| Formula | Space group | System | lab value | Theory | Remark | Result |
|---|---|---|---|---|---|---|
| InTe (indium monotelluride) | Fm-3m, No. 225 | uniaxial strain ε = +1% along [110] | unstrained InTe (Fm-3m): volume = 29.22 Å³/atom (diffraction) | DFT-LDA | - | volume 28 Å³ per atom |
| Zn3Cd5S8 | Pm | - | - | PBEsol+D3 | - | calculated smallest direct gap 1.177 eV |
| Ba1 O8 Sr5 Zr1 | Immm, No. 71 | - | - | HSE06 hybrid DFT | - | calculated smallest direct gap 4.848 eV |
| Ga2 O8 Sc2 Sn1 | C2/m, No. 12 | - | - | DFT (PBEsol) | - | calculated smallest direct gap 3.329 eV |
| Mn2GeBr6 | P-31c | - | - | PBEsol+SOC | doubtful: it includes the strain energy of another functional's geometry | energy relative to the P-31m order with 67% unlike pairs 0.091 meV/atom |
| Be1 Cu2 Ge1 S4 | C2, No. 5 | - | - | HSE06 hybrid DFT | - | onset of strong absorption (10 per μm) 3.138 eV; reflectance at 589 nm 20.45 %; refractive index at 589 nm 2.651; extinction coefficient at 589 nm 0.000; refractive index at 193 nm 2.870; extinction coefficient at 193 nm 1.392 |
| Bi2 O2 Se3 Sr2 | C2/m, No. 12 | (001) in-plane biaxial strain of +3%, no out-of-plane cell relaxation | - | r2SCAN meta-GGA | doubtful | hole mass (harmonic mean over directions) 0.388 m_e |
| MnAg3 | P4/nmm | - | - | r2SCAN meta-GGA | - | formation energy 0.0 eV per atom |
| Ag2Ni | P-3m1 | on the lattice of Pt2Ni | - | DFT (PBEsol) | - | density of states within about 0.2 eV of the Fermi level 0.632 states/eV per atom; mean Fermi velocity 4.714 10⁵ m/s |
| Si2CN4 | Aea2 | -0.5% uniaxial strain along [010] | - | SevenNet-l3i5 (machine-learned potential) | - | volume 13 Å³ per atom |
| Cd2 S3 Se1 Sn2 | P4/mmm, No. 123 | - | - | r2SCAN meta-GGA | - | volume 23 Å³ per atom |
| B3 In2 N5 | I-4m2, No. 119 | - | - | DFT (PBEsol) | - | mean electron effective mass 0.18 electron masses |
| Nb1 Ni8 V1 | Pmmm, No. 47 | - | - | DFT (PBEsol) | - | density of states within about 0.2 eV of the Fermi level 1.472 states/eV per atom |
| Cu6 Ga1 Sb1 | Pmm2, No. 25 | sheared by +4.5% between the [001] and [100] axes | - | PET-OMat-S (machine-learned potential) | - | energy relative to the unstrained cell 4.287 meV/atom; shear stress 2.220 GPa |
| Fe1 Ni4 Pt4 Ru1 | P4mm, No. 99 | - | - | DFT (PBEsol) | - | formation energy 0.0 eV per atom |
| SrSnZr2O6 | R3 | - | - | MACE-MPA-0 (machine-learned potential) | - | bulk modulus 63 GPa |
| Co5 Cu1 | Cmmm, No. 65 | +0.75% equibiaxial strain in (100) | - | MACE-MPA-0 (machine-learned potential) | - | volume 11 Å³ per atom |
| Pt1 Te6 Ti1 V1 | Cm, No. 8 | - | - | vdW-DF-cx | - | density of states within about 0.2 eV of the Fermi level 0.479 states/eV per atom; spin polarisation near the Fermi level 38.36 %; largest spin moment on one atom 1.752 μB |
| ZnN6 | C2 | - | - | r2SCAN meta-GGA | - | calculated smallest direct gap 3.900 eV |
| Hf1 Te8 Ti1 Zr2 | C2, No. 5 | - | - | HSE06+D3(BJ) | - | calculated band gap 0.0 eV |
| TaNbAsP | Cm | +4.5% shear strain between [100] and [010] | - | r2SCAN meta-GGA | - | energy relative to the unstrained cell 11.17 meV/atom; shear stress 4.922 GPa |
| PdAu2F5 | C2/m | +1% uniaxial strain along [100] | - | rev-vdW-DF2 | - | energy relative to the unstrained cell 0.611 meV/atom; uniaxial stress, positive in tension 1.063 GPa |
| C1 Hf4 P1 Si2 | P-3m1, No. 164 | - | - | optB86b-vdW | - | density of states within about 0.2 eV of the Fermi level 0.472 states/eV per atom |
| NaMnO2 (sodium manganese dioxide) | P-1, No. 2 | at the lattice parameters of AgMnO2 | - | HSE06 hybrid DFT | - | calculated band gap 1.2 eV |
| 4H-tin disulfide | P63mc, No. 186 | - | SnS2 (CdI2 type (C6), P-3m1): smallest direct gap = 2.88 eV (direct transition, optical absorption) | LDA (VWN) | - | calculated smallest direct gap 1.359 eV |
| Pd3Sn | P63/mmc | on the lattice of Ag3Sn | - | r2SCAN meta-GGA | - | mean distance to the nearest neighbour 2.953 Å; mean distance from the Pd site to its 12 nearest neighbours 2.990 Å |
| Ag1 Al4 Cu2 | R-3m, No. 166 | - | - | r²SCAN+SOC | - | volume 17 Å³ per atom |
| Au1 Sc1 Sn1 | P63/mmc, No. 194 | - | - | revTPSS | doubtful: it includes the strain energy of another functional's geometry | formation energy -0.7 eV per atom |
| Zr4Rh4Sb3As | P-43m | - | - | SevenNet-l3i5 (machine-learned potential) | - | longitudinal speed of sound in a polycrystal 4.906 km/s; transverse speed of sound in a polycrystal 2.288 km/s; elastic Debye temperature 278.5 K |
| Rh12 V3 Zr1 | Im-3m, No. 229 | - | - | DFT (PBEsol) | - | density of states within about 0.4 eV of the Fermi level 0.748 states/eV per atom |
| Al3Co | Immm | - | - | MACE-MPA-0 (machine-learned potential) | - | lowest optical phonon at the zone centre (negative if imaginary) 147.6 cm⁻¹ |
| alpha′-Ag3In | - | +2.4% [110] uniaxial strain, lateral dimensions fixed | - | vdW-DF-cx | - | density of states within about 0.2 eV of the Fermi level 0.303 states/eV per atom; mean Fermi velocity 12.17 10⁵ m/s; energy relative to the unstrained cell 4.512 meV/atom; uniaxial stress, positive in tension 3.082 GPa |